In2Sc4YN7 (R3m), -3% biaxial strain in (11-20), no Poisson relaxation by AM05 → theoretical energy gap 0.58 eV
γ-Y2Si2O7, (001) in-plane biaxial strain of -2.25% by HSE06@PBE → theoretical energy gap 6.85 eV
InAlSeTe2, ultrathin sheet, lattice parameters set to SbInSeTe2 values by PBE → theoretical energy gap 0.00 eV
CaI2, ultrathin sheet by PBEsol → theoretical energy gap 3.74 eV
γ-Si3N4, (001) in-plane biaxial strain of +0.8% by GFN1-xTB (tight binding) → theoretical energy gap 4.40 eV; vs lab value: unstrained Si3N4 (cubic spinel, Fd-3m): band gap 4.8 eV (powder, soft X-ray absorption and emission spectroscopy)
MgI2 (P63/mmc) by HSE06@PBE → theoretical energy gap 2.17 eV
Ga2B2N3P (Pmm2), P = 6 GPa by PBE+D3(BJ) → theoretical energy gap 0.00 eV
SnCd2Pb2Se5 (R3m) by HSEsol → theoretical energy gap 0.63 eV
Co3Mo3Nb2 (Amm2) by WC → theoretical energy gap 0.00 eV
Li6NBr3 (Fm-3m) by HSE06@PBE → theoretical energy gap 3.30 eV
Zn3CdS4 (Pm) by HSE06@PBE → theoretical energy gap 2.91 eV; vs lab value: Cd0.25Zn0.75S (alloy, P63mc): band gap 3.2 eV (film, optical absorption)
Ge3SiO8 (R-3) by PBE+D3 → theoretical energy gap 1.48 eV
MgPbI4 (R-3m) by GW (G₀W₀@PBEsol) → theoretical energy gap 2.14 eV
Cu3Co3FeNb (P-4m2), -3.6% [001] uniaxial strain by PBEsol → theoretical energy gap 0.00 eV
C3Si7 (I-4m2) by optB88-vdW → theoretical energy gap 0.00 eV
Sc3Y2BN6 (P3m1) by PBEsol → theoretical energy gap 0.00 eV
SnPt6GeSi (P-6) by r2SCAN → theoretical energy gap 0.00 eV
Al3Ga4InN8 (Cm) by PBE → theoretical energy gap 1.74 eV
HgBr (I4/mmm), -1.6% [100] uniaxial strain by HSE06@PBE → theoretical energy gap 2.68 eV
CdZn2O3 (Cm), +2% uniaxial strain along [010] by mBJ → theoretical energy gap 1.95 eV
rock-salt PbTe (Fm-3m), -2.4% uniaxial strain along [001] by r2SCAN → theoretical energy gap 1.00 eV; vs lab value: unstrained PbTe (rock-salt, Fm-3m): band gap 0.3 eV
SnSi7 (Pm), (001) in-plane biaxial strain of -1.5% by HSE06@PBE → theoretical energy gap 0.72 eV
Nb2TaPbO6 (Amm2) by MS2 → theoretical energy gap 0.00 eV
Ag2PbSbI (P3m1) by HSE06@PBE → theoretical energy gap 0.93 eV
51R-SiC (R3m) by PBE0+D3(BJ)-ATM → theoretical energy gap 3.63 eV; vs lab value: SiC (α, P63mc): band gap 3.0 eV (300 K)
Mo3WN4 (P63mc), (0001) in-plane biaxial strain of -2% by LDA → theoretical energy gap 0.00 eV
AlYO3 (R32), -2% [0001] uniaxial strain by HSE06@PBE → theoretical energy gap 5.89 eV
GeSnS2Se2, ultrathin sheet, +2.4% uniaxial strain along the shortest lattice vector by HSEsol → theoretical energy gap 1.15 eV
Hf2SeSF4 (P4/mmm) by PBE → theoretical energy gap 1.21 eV
Al2YLaO6 (Imm2), -3% [001] uniaxial strain by PBE → theoretical energy gap 4.24 eV
ZnMgSe2 (P3m1), (0001) in-plane biaxial strain of +1.6% by HSE06 → theoretical energy gap 2.47 eV
Ru2Rh3Co3 (P3m1), +3% biaxial strain in the (0001) plane by WC → theoretical energy gap 0.00 eV